DFT results

Formula; Symmetry; System; Method; Remark; Result; experiment
AgInLa₆Zn₄; I4/mmm; -; DFT (PBEsol); -; "elastic constant C33 67.45 GPa; elastic constant C44 33.45 GPa; Poisson's ratio (Hill average) 0.318; longitudinal speed of sound in a polycrystal 3.435 km/s; transverse speed of sound in a polycrystal 1.776 km/s; elastic Debye temperature 199.6 K"; -
Hf₂Se₈TiZr; C2/m; -; r2SCAN+rVV10; doubtful; mean electron mass 0.53 electron masses; -
FeNi₅; P6̄m2; -; DFT (PBEsol); -; volume 10.5 Å³ per atom; -
Br₅HfIRb₂; I4mm; [110]–[001] shear strain: +1.5%; DFT (PBEsol); -; "energy relative to the unstrained cell 0.191 meV/atom; shear stress 0.118 GPa"; -
AuKNa₂S₂; Pnnm; -; N12; -; bulk modulus 20 GPa; -
LuScSe₂; R3m; -; optB86b-vdW; -; volume 21.2 Å³ per atom; -
Hf₂Pt₂Sr; I4/mmm; -; HSE12s; -; density of states within about 0.2 eV of the Fermi level 0.507 states/eV per atom; -
2H-S₂Ta; -; under uniaxial strain of +1.5% in the [11̄00] direction; rev-vdW-DF2; -; volume 19.3 Å³ per atom; unstrained S2Ta (P63/mmc): volume 19.18 Å³/atom (diffraction)
AlInLi₂S₂Se₂; C2; -; HSE06 hybrid DFT; -; mean distance from the Li site to its 4 nearest neighbours 2.502 Å; -
CaSr₃Zn₂; P4mm; -; SevenNet-0 (machine-learned potential); -; "shear modulus (Hill average) 7.88 GPa; Young's modulus (Hill average) 20.49 GPa; elastic constant C11 34.53 GPa; elastic constant C12 9.38 GPa; elastic constant C13 12.15 GPa; elastic constant C33 20.80 GPa"; -
CaRhCu4; F-43m; -; DFT (PBEsol); without LO-TO splitting; top optical phonon 314 cm⁻¹; -
Ta5W; Cmmm; -; PET-OMAD-S (machine-learned potential); -; energy of formation -0.02 eV per atom; -
NbRh; P4/mmm; -; r2SCAN meta-GGA; -; lowest optical phonon at the zone centre (negative if imaginary) 153.1 cm⁻¹; -
InGa3Sb2; P-3m1; -; SevenNet-l3i5 (machine-learned potential); -; elastic Debye temperature 70.65 K; -
O₆PtSrW; P312; -; PET-OMAD-S (machine-learned potential); without LO-TO splitting; top optical phonon 771 cm⁻¹; -
S₂Se₃Zn₅; Imm2; -; PET-MAD-S 1.6 (machine-learned potential); -; energy of formation -0.93 eV per atom; -
Heusler TiCo2Al; Fm-3m; +3.6% biaxial strain in the (001) plane, other dimensions held; TASK; doubtful; net moment 0.25 μB per atom; unstrained TiCo2Al (L2_1, Fm-3m): saturation moment per atom 0.175 μB
geikielite (MgTiO3); R-3; +1% biaxial strain in the (11-20) plane; PBEsol+DMFT; -; "largest lasting moment of a d shell in the paramagnet 0.034 μB; largest instantaneous moment of a d shell 1.168 μB"; -
AgBO₂; I4̄2d; -; r2SCAN+rVV10; doubtful; hole mass (harmonic mean over directions) 2.309 m_e; -
As₂GaN₃; P3m1; -; r2SCAN meta-GGA; -; "density 4.393 g/cm³; mean distance to the nearest neighbour 1.925 Å; lattice constant a 3.073 Å; mean distance from the As site to its 4 nearest neighbours 2.265 Å"; -
Ge₃O₄Sn; P1; +0.75% (001) biaxial strain; HSE06 hybrid DFT; -; calculated smallest direct gap 2.657 eV; -
AsNaSr; F4̄3m; lattice parameters set to NaSrP values; rMGGAC; -; calculated band gap 2.35 eV; -
Al₂NbV; I4/mmm; -; OFR2; -; "density of states within about 0.2 eV of the Fermi level 0.608 states/eV per atom; mean Fermi velocity 4.552 10⁵ m/s"; -
LiO₆ScSn₂; R3; lattice parameters set to LiAlSn₂O₆ values; r2SCAN meta-GGA; -; "mean distance to the nearest neighbour 1.979 Å; mean distance from the Sc site to its 6 nearest neighbours 2.080 Å"; -
MgZnO2; I-42d; -; r2SCAN meta-GGA; -; energy of formation -2.23 eV per atom; -
C₂NTi₃; I4/mmm; -; PET-OMAD-S (machine-learned potential); -; energy of formation -1.31 eV per atom; -
Li2MgZnAs2; P-4m2; -; r2SCAN meta-GGA; -; mean electron mass 0.50 electron masses; -
AuFrS; Cmcm; -; r2SCAN meta-GGA; -; calculated band gap 1.78 eV; -
MgCd3Hg2Te6; P3m1; +1.2% uniaxial strain along [1-100]; r2SCAN meta-GGA; -; "lattice constant a 4.663 Å; lattice constant c 22.67 Å; density 5.997 g/cm³; mean distance to the nearest neighbour 2.834 Å; shortest distance from Hg to its first shell of neighbours 2.843 Å; longest distance from Hg to its first shell of neighbours 2.856 Å"; -
P2S3; Pnma; -; optB88-vdW; -; calculated smallest direct gap 0.866 eV; -
Te; P3₁21; [0001]–[11̄00] shear strain: +4.5%; HSE06 hybrid DFT; -; "mean distance to the nearest neighbour 2.792 Å; shortest distance from Te to its first shell of neighbours 2.792 Å; longest distance from Te to its first shell of neighbours 2.796 Å"; -
Cl₆Na₂PbSr; R3; -; MACE-MPA-0 (machine-learned potential); without LO-TO splitting; top optical phonon 211 cm⁻¹; -